Computed values

r2SCAN run on GaInSc2N4 (P3m1), under uniaxial strain of +0.8% in the [0001] direction finished: lattice constant a = 3.455 Å, lattice constant c = 10.86 Å, density = 4.890 g/cm³, mean distance to the nearest neighbour = 2.057 Å, shortest distance from In to its first shell of neighbours = 2.132 Å, longest distance from In to its first shell of neighbours = 2.211 Å
r2SCAN+D3(BJ) run on In2Ga6Se7S (P3m1) finished: lattice constant a = 3.793 Å, lattice constant c = 32.59 Å, density = 5.041 g/cm³, mean distance to the nearest neighbour = 2.484 Å, shortest distance from In to its first shell of neighbours = 2.593 Å, longest distance from In to its first shell of neighbours = 2.609 Å
r2SCAN run on Mg2Sb2S4BrCl (Cm) finished: lattice constant a = 12.66 Å, lattice constant b = 3.810 Å, lattice constant c = 9.682 Å, density = 3.810 g/cm³, mean distance to the nearest neighbour = 2.519 Å, β of the conventional cell = 90.94 °
HSE06+D3 run on H (Pa-3), at 1 GPa (remark: doubtful: two programs disagree under rVV10) finished: lattice constant a = 4.072 Å, change in volume = -20.44 %
r2SCAN run on Mg2CdHgS2Se2 (Pmm2), +1.5% biaxial strain in the (010) plane finished: lattice constant a = 4.255 Å, lattice constant b = 8.299 Å, lattice constant c = 5.948 Å, density = 4.614 g/cm³, mean distance to the nearest neighbour = 2.533 Å, shortest distance from Mg to its first shell of neighbours = 2.488 Å
r2SCAN run on Si2GeSn (R3m) finished: lattice constant a = 4.073 Å, lattice constant c = 20.14 Å, density = 4.261 g/cm³, mean distance to the nearest neighbour = 2.449 Å, shortest distance from Sn to its first shell of neighbours = 2.562 Å, longest distance from Sn to its first shell of neighbours = 2.602 Å
r2SCAN run on diiron arsenide (P4/nmm) finished: lattice constant a = 3.808 Å, lattice constant c = 5.782 Å, density = 7.391 g/cm³, mean distance to the nearest neighbour = 2.502 Å, mean distance from As to its 9 nearest neighbours = 2.594 Å; vs expt.: a = 3.63, c = 5.97 Å (Cu2Sb type)
r2SCAN run on PtIr2Cu3 (P-6m2), +1.5% biaxial strain in the (0001) plane finished: lattice constant a = 2.714 Å, lattice constant c = 12.76 Å, density = 15.71 g/cm³, mean distance to the nearest neighbour = 2.634 Å, shortest distance from Pt to its first shell of neighbours = 2.667 Å, longest distance from Pt to its first shell of neighbours = 2.714 Å
PBEsol run on RhIrSrO6 (P312) finished: lattice constant a = 5.234 Å, lattice constant c = 5.159 Å, density = 6.495 g/cm³, mean distance to the nearest neighbour = 1.996 Å
r2SCAN run on AlGa4N4As (I-4m2), under an applied pressure of 20 GPa finished: lattice constant a = 3.241 Å, lattice constant c = 22.32 Å, density = 6.186 g/cm³, mean distance to the nearest neighbour = 1.937 Å, shortest distance from Ga to its first shell of neighbours = 1.918 Å, longest distance from Ga to its first shell of neighbours = 1.921 Å
r2SCAN run on AlK3P2 (Ibam), (001)-plane biaxial strain: +2.4% finished: lattice constant a = 7.862 Å, lattice constant b = 14.45 Å, lattice constant c = 6.339 Å, density = 1.903 g/cm³, mean distance to the nearest neighbour = 2.816 Å, shortest distance from K to its first shell of neighbours = 3.170 Å
r2SCAN run on bismuth oxytelluride (I4/mmm), (001)-plane biaxial strain: +1.6% finished: lattice constant a = 4.052 Å, lattice constant c = 12.62 Å, density = 9.255 g/cm³, mean distance to the nearest neighbour = 2.577 Å, shortest distance from O to its first shell of neighbours = 2.354 Å, longest distance from O to its first shell of neighbours = 2.354 Å; vs expt.: unstrained Bi2O2Te (tetragonal layered, I4/mmm): a = 3.98, c = 12.7 Å
r2SCAN run on Pt7Ni (Fm-3m) finished: lattice constant a = 7.805 Å, density = 19.90 g/cm³, mean distance to the nearest neighbour = 2.759 Å, shortest distance from Ni to its first shell of neighbours = 2.759 Å, longest distance from Ni to its first shell of neighbours = 2.759 Å
r2SCAN run on Cd4PbTe5 (Imm2) finished: lattice constant a = 4.666 Å, lattice constant b = 24.19 Å, lattice constant c = 6.650 Å, density = 5.730 g/cm³, mean distance to the nearest neighbour = 2.867 Å, mean distance from Te to its 4 nearest neighbours = 2.907 Å
HSE06 run on Mg3HgS4 (Cmmm) finished: lattice constant a = 7.474 Å, lattice constant b = 10.60 Å, lattice constant c = 3.743 Å, density = 4.498 g/cm³, mean distance to the nearest neighbour = 2.614 Å, shortest distance from Mg to its first shell of neighbours = 2.580 Å
PBEsol run on Al3AgFeMn (I4/mmm) finished: lattice constant a = 4.025 Å, lattice constant c = 19.65 Å, density = 6.251 g/cm³, mean distance to the nearest neighbour = 2.538 Å
PBEsol run on CaNiO2 (Cmcm) finished: lattice constant a = 3.336 Å, lattice constant b = 15.68 Å, lattice constant c = 3.647 Å, density = 4.553 g/cm³, mean distance to the nearest neighbour = 1.951 Å
r2SCAN run on TlK2CsCl4 (P2/m), (001)-plane biaxial strain: +2.4% finished: lattice constant a = 8.114 Å, lattice constant b = 4.683 Å, lattice constant c = 7.858 Å, density = 3.299 g/cm³, mean distance to the nearest neighbour = 3.209 Å, shortest distance from Tl to its first shell of neighbours = 3.296 Å
PBEsol run on sodium zinc antimonide (P6_3mc) finished: lattice constant a = 4.566 Å, lattice constant c = 7.369 Å, density = 5.245 g/cm³, mean distance to the nearest neighbour = 2.814 Å
r2SCAN run on Ga2In3AsSb4 (R3m) finished: lattice constant a = 4.453 Å, lattice constant c = 54.68 Å, density = 5.548 g/cm³, mean distance to the nearest neighbour = 2.668 Å
r2SCAN run on Mg4TaNbN6 (Cm), at 10 GPa finished: lattice constant a = 6.301 Å, lattice constant b = 10.32 Å, lattice constant c = 4.264 Å, density = 5.451 g/cm³, mean distance to the nearest neighbour = 1.978 Å, shortest distance from Nb to its first shell of neighbours = 1.897 Å
r2SCAN run on AlAuS2 (R-3m), (0001)-plane biaxial strain: +2% finished: lattice constant a = 3.608 Å, lattice constant c = 21.29 Å, density = 5.982 g/cm³, mean distance to the nearest neighbour = 2.330 Å, shortest distance from Al to its first shell of neighbours = 2.430 Å, longest distance from Al to its first shell of neighbours = 2.430 Å
HSE06 run on thorium nitride fluoride (R-3m), (0001)-plane biaxial strain: +1.5% finished: lattice constant a = 4.057 Å, lattice constant c = 20.05 Å, density = 9.241 g/cm³, mean distance to the nearest neighbour = 2.422 Å, shortest distance from F to its first shell of neighbours = 2.620 Å, longest distance from F to its first shell of neighbours = 2.918 Å; vs expt.: unstrained ThNF (R-3m): a = 4.009, c = 20.229 Å
r2SCAN run on FeSr2BaO5 (Immm) finished: lattice constant a = 3.844 Å, lattice constant b = 5.935 Å, lattice constant c = 11.66 Å, density = 5.599 g/cm³, mean distance to the nearest neighbour = 2.177 Å, mean distance from Sr to its 7 nearest neighbours = 2.536 Å